DFT results

Compound; Symmetry; Case; Functional; Remark; Result; measured
hexagonal WSbI; P6̄m2; under an applied pressure of 4.5 GPa; rev-vdW-DF2; -; mean density of states in a window of roughly ±0.2 eV centred on EF 0.863 states/eV per atom; -
cubic niobium nitride (NbN); Fm3̄m; -; DFT-PBE; -; mean density of states in a window of roughly ±0.2 eV centred on EF 0.504 states/eV per atom; -
orthorhombic ordered Au₃Sn₀.₅Ge₀.₅; Pmm2; -; DFT (r2SCAN); -; mean density of states in a window of roughly ±0.2 eV centred on EF 0.256 states/eV per atom; -
BaPd2As2; P4/mmm; -; vdW-DF-C09; -; mean density of states in a window of roughly ±0.2 eV centred on EF 0.422 states/eV per atom; -
cubic indium (In); I4̄3d; (001) in-plane biaxial strain of -3%, no out-of-plane cell relaxation; DFT (LDA); doubtful: the k-mesh, or the interpolation on it, may be too coarse; mean density of states in a window of roughly ±0.2 eV centred on EF 0.480 states/eV per atom; -
tetragonal PbHgSSe; P4/mmm; -; DFT-PBEsol; -; "mean density of states in a window of roughly ±0.2 eV centred on EF 0.285 states/eV per atom; mean Fermi speed 6.236 10⁵ m/s"; -
orthorhombic ordered Ta₀.₇₅Nb₀.₂₅C; Pmm2; under uniaxial strain of +1% in the [001] direction; DFT (LDA); -; "mean density of states in a window of roughly ±0.2 eV centred on EF 0.796 states/eV per atom; E_strained − E_unstrained 1.636 meV per atom; uniaxial tensile stress (negative in compression) 4.665 GPa"; -
VNbO4; Cmmm; +2% biaxial strain in the (010) plane, other dimensions held; DFT-PBE; -; "mean density of states in a window of roughly ±0.2 eV centred on EF 0.583 states/eV per atom; spin polarisation in the vicinity of the Fermi level 85.67 %; largest atomic spin magnetic moment 1.592 μB"; -
hexagonal AlPN₂; P6̄m2; in the AlBN₂ lattice; r²SCAN+rVV10; -; "mean density of states in a window of roughly ±0.2 eV centred on EF 0.295 states/eV per atom; mean Fermi speed 7.238 10⁵ m/s"; -
hexagonal Ta₂CN; P6̄m2; -; DFT-PBEsol; -; "mean density of states in a window of roughly ±0.2 eV centred on EF 0.522 states/eV per atom; mean Fermi speed 3.898 10⁵ m/s"; -
HfW2TiSi4; Pm; -; DFT (LDA); -; mean density of states in a window of roughly ±0.2 eV centred on EF 0.350 states/eV per atom; -
cubic Ni₃Ga; Pm3̄m; -; DFT-PBE; -; "mean density of states in a window of roughly ±0.2 eV centred on EF 0.896 states/eV per atom; mean Fermi speed 2.415 10⁵ m/s; spin polarisation in the vicinity of the Fermi level -39.86 %; largest atomic spin magnetic moment 0.270 μB"; -
hexagonal LaRu₃Si₂; P6/mmm; -; TPSS; -; mean density of states in a window of roughly ±0.2 eV centred on EF 0.875 states/eV per atom; -
tetragonal In₄BPAs₄; I4mm; -; DFT-PBE; doubtful; mean density of states in a window of roughly ±0.2 eV centred on EF 0.412 states/eV per atom; -
CoNi; P4/mmm; -; DFT (LDA); -; "mean density of states in a window of roughly ±0.2 eV centred on EF 1.215 states/eV per atom; spin polarisation in the vicinity of the Fermi level -69.89 %; largest atomic spin magnetic moment 1.592 μB"; CoNi (alloy, Fm-3m): ordered moment 1.8 μB (for Co, neutron diffuse scattering)
orthorhombic TaHf₂NbGe₄; Pmmm; +2.4% (001) biaxial strain; DFT (r2SCAN); -; "mean density of states in a window of roughly ±0.2 eV centred on EF 0.478 states/eV per atom; E_strained − E_unstrained 11.40 meV per atom; mean in-plane stress σ∥ (positive = tensile) 4.224 GPa"; -
L10 PtPd; P4/mmm; -1.5% biaxial strain in the (001) plane; vdW-DF-C09; -; "mean density of states in a window of roughly ±0.2 eV centred on EF 1.811 states/eV per atom; E_strained − E_unstrained 5.931 meV per atom; mean in-plane stress σ∥ (positive = tensile) -3.714 GPa"; -
monoclinic Au₇Cu₃; C2; -; WC; doubtful: the k-mesh, or the interpolation on it, may be too coarse; mean density of states in a window of roughly ±0.2 eV centred on EF 0.323 states/eV per atom; -
orthorhombic MnCoB₂; Amm2; -; WC; -; "mean density of states in a window of roughly ±0.2 eV centred on EF 0.738 states/eV per atom; mean Fermi speed 2.144 10⁵ m/s; spin polarisation in the vicinity of the Fermi level -32.03 %; largest atomic spin magnetic moment 1.534 μB"; -
cubic LiRhPtBi; F4̄3m; under an applied pressure of 9 GPa; DFT-PBEsol; doubtful: the average over energy may be far from the value at the Fermi level itself, and can even change the other way; mean density of states in a window of roughly ±0.2 eV centred on EF 0.871 states/eV per atom; -
In2Al2PAs3; R3m; -1.6% biaxial strain in the (11-20) plane; BLYP; -; mean density of states in a window of roughly ±0.2 eV centred on EF 0.439 states/eV per atom; -
orthorhombic ordered TiSi₀.₇₅Ge₀.₂₅; Fmmm; under uniaxial strain of -2.4% in the [001] direction; DFT (r2SCAN); -; "mean density of states in a window of roughly ±0.2 eV centred on EF 0.536 states/eV per atom; E_strained − E_unstrained 2.030 meV per atom; uniaxial tensile stress (negative in compression) -1.762 GPa"; -
antiperovskite MgCNi₃; -; -; DFT-PBE; -; mean density of states in a window of roughly ±0.2 eV centred on EF 0.868 states/eV per atom; -
NbRe5; Cmmm; -; DFT-PBEsol; -; mean density of states in a window of roughly ±0.2 eV centred on EF 0.915 states/eV per atom; -